DFT results

ordered Ga$_{0.5}$Al$_{0.5}$ (Aem2) by MACE-MPA-0 (machine-learned potential) → bulk modulus K 57 GPa
ordered Hf$_{0.5}$Zr$_{0.5}$Si$_{0.5}$Ge$_{0.5}$ (Pm) by MACE-MPA-0 (machine-learned potential) → bulk modulus K 141 GPa
PdSi (palladium monosilicide) (P2$_{1}$3) by PET-MAD-S 1.6 (machine-learned potential) → bulk modulus K 148 GPa
Mo$_{2}$TaTi (P4/mmm) by PET-OMat-S (machine-learned potential) → bulk modulus K 188 GPa
Hf2VN3 (P-3m1) by PET-MAD-S 1.6 (machine-learned potential) → bulk modulus K 248 GPa
Si2SnGe (P-4m2) by DFT (PBEsol) → bulk modulus K 69 GPa
MoNiSi (F-43m), on the lattice of NbNiSi by MACE-MPA-0 (machine-learned potential) → bulk modulus K 169 GPa
ordered In$_{0.5}$Al$_{0.5}$P$_{0.5}$Sb$_{0.5}$ (Pmm2) by DFT (PBE) → bulk modulus K 54 GPa
ZnScAlO4 (R3m) by MACE-MPA-0+D3(BJ) (machine-learned potential) → bulk modulus K 156 GPa
BiO$_{3}$Ti (Pm-3m) by r2SCAN meta-GGA → bulk modulus K 192 GPa
Hf$_{3}$N$_{5}$V$_{2}$ (Immm) by SevenNet-l3i5 (machine-learned potential) → bulk modulus K 248 GPa
NaCl-type barium monoselenide by PET-OMAD-S (machine-learned potential) → bulk modulus K 39 GPa [expt.: bulk modulus 41.5 GPa]
Cd$_{3}$NSb (Pmmm) by PET-OMAD-S (machine-learned potential) → bulk modulus K 62 GPa
ZnGa4 (Ccce) by PET-OMat-S (machine-learned potential) → bulk modulus K 49 GPa
As$_{2}$CdPb (P-4m2) by DFT (PBE) → bulk modulus K 42 GPa
AlIn$_{2}$O$_{6}$Sc (R3) by SevenNet-l3i5 (machine-learned potential) → bulk modulus K 170 GPa
ScTaO4 (Cmmm) by DFT (PBEsol) → bulk modulus K 203 GPa
CoFe$_{7}$ (Cmmm) by EAM (force field) → bulk modulus K 175 GPa
CoFe$_{2}$Ni$_{5}$ (Pmmm) by SevenNet-0 (machine-learned potential) → bulk modulus K 168 GPa
TaP (I41md) by DFT (PBEsol) → bulk modulus K 220 GPa [expt.: bulk modulus 225 GPa (synchrotron XRD in a diamond anvil cell)]
Co$_{3}$Pd$_{3}$Sb$_{2}$ (P4mm) by PET-OMat-S (machine-learned potential) → bulk modulus K 137 GPa
ordered Mg$_{0.5}$Hg$_{0.5}$Te (P3m1) by WC → bulk modulus K 38 GPa
Al$_{2}$Hg$_{3}$S$_{6}$ (R3) by SevenNet-l3i5 (machine-learned potential) → bulk modulus K 36 GPa
MoN$_{2}$Si (P3m1) by PET-OMat-S (machine-learned potential) → bulk modulus K 238 GPa
In$_{3}$O$_{6}$Sc (R3) by MACE-MPA-0 (machine-learned potential) → bulk modulus K 156 GPa
C$_{5}$HfSi$_{4}$ (Cm) by GFN1-xTB (tight binding) → bulk modulus K 176 GPa
ordered Cd$_{0.5}$Zn$_{0.5}$WO$_{4}$ (P2) by CHGNet 0.3.0 (machine-learned potential) → bulk modulus K 110 GPa
Pd6GeSi2 (P-62m) by MACE-MPA-0 (machine-learned potential) → bulk modulus K 166 GPa
AgLa (Pm-3m) by DFT (PBEsol) → bulk modulus K 58 GPa [expt.: bulk modulus 48.9 GPa (270 K, from measured elastic constants)]
ordered Hg$_{0.5}$Zn$_{0.5}$Se (P3m1) by DFT (PBE) → bulk modulus K 51 GPa
simple cubic elemental bismuth by PET-MAD-S 1.6 (machine-learned potential) → bulk modulus K 46 GPa [expt.: Bi (R-3m): bulk modulus 31.5 GPa (300 K)]
KMgBi (P4/nmm) by PET-OMAD-S (machine-learned potential) → bulk modulus K 20 GPa